Simulation summary

According to LDA, CdHgSe$_{2}$ (space group P-4m2) has a compression modulus of 58 GPa.

At the r²SCAN level, Zr$_{6}$CN$_{5}$ (space group P2/m) (uniaxial strain ∥ [100]: +1.2%) shows a unit-cell edge length a of 5.721 angstrom, a b of 3.252 angstrom, a length of lattice vector c of 7.945 angstrom, a density of 7.071 g/cm^3, a mean NN distance of 2.294 angstrom and a shortest N–neighbor distance in the first coordination shell of 2.284 angstrom.

According to GW (G₀W₀@PBE), SnO2 (space group P3121) has a computed energy gap of 2.93 eV. When SnO2 (P42/mnm) is measured, the band gap is 3.6 eV (bulk).

According to PBEsol, Ga$_{3}$PAsSb (space group Imm2) (remark: without LO-TO splitting) has a highest optical phonon frequency at Γ of 331 cm⁻¹.

According to BLYP, Ba3Sn2TiO9 (space group P4/mmm) has a computed energy gap of 1.23 eV.

According to PBEsol, wurtzite gallium(III) antimonide (remark: doubtful) has a modulus of rigidity (Hill average) of 27.35 GPa, an E$_{VRH}$ of 69.37 GPa, a C$_{11}$ of 89.49 GPa, a C$_{12}$ of 38.11 GPa, a C$_{13}$ of 21.16 GPa and a C$_{33}$ of 108.7 GPa. Measurements on GaSb (F-43m) find a shear modulus of 34.2 GPa (isotropic average of measured elastic constants). Measurements on GaSb (sphalerite, F-43m) find a Young's modulus of 76 GPa.

According to PBE, CdHgZnS$_{3}$ (space group Imm2) (applied [001]–[100] shear of +4.5%) has an average electron effective mass of 0.08 mₑ.

According to LDA, Hf$_{2}$TiSiO$_{8}$ (space group I-4m2) ((001)-plane biaxial strain: +2%, cell clamped out of plane) has an average electron effective mass of 1.67 mₑ.

At the PBEsol level, ScGaSe2Te (space group R3m) (remark: doubtful: the gap is so narrow that the bands may be crossed or inverted) shows a computed direct band gap of 1.232 eV.

At the PBE+D3(BJ) level, WMoSSe$_{3}$ (space group Cm) (applied [010]–[100] shear of +3.6%) shows a lowest q = 0 optical phonon frequency ν$_{opt}$ (minus sign if imaginary) of 107.3 cm⁻¹.

According to WC, CoRhNiAl$_{3}$ (space group P3m1) (lattice fixed to that of IrRhNiAl$_{3}$) has a total magnetic moment per atom of 0.13 μB per atom.

According to LDA, Ga$_{3}$AlSb$_{4}$ (space group P3m1) (remark: without LO-TO splitting) has a highest optical phonon frequency at Γ of 329 cm⁻¹.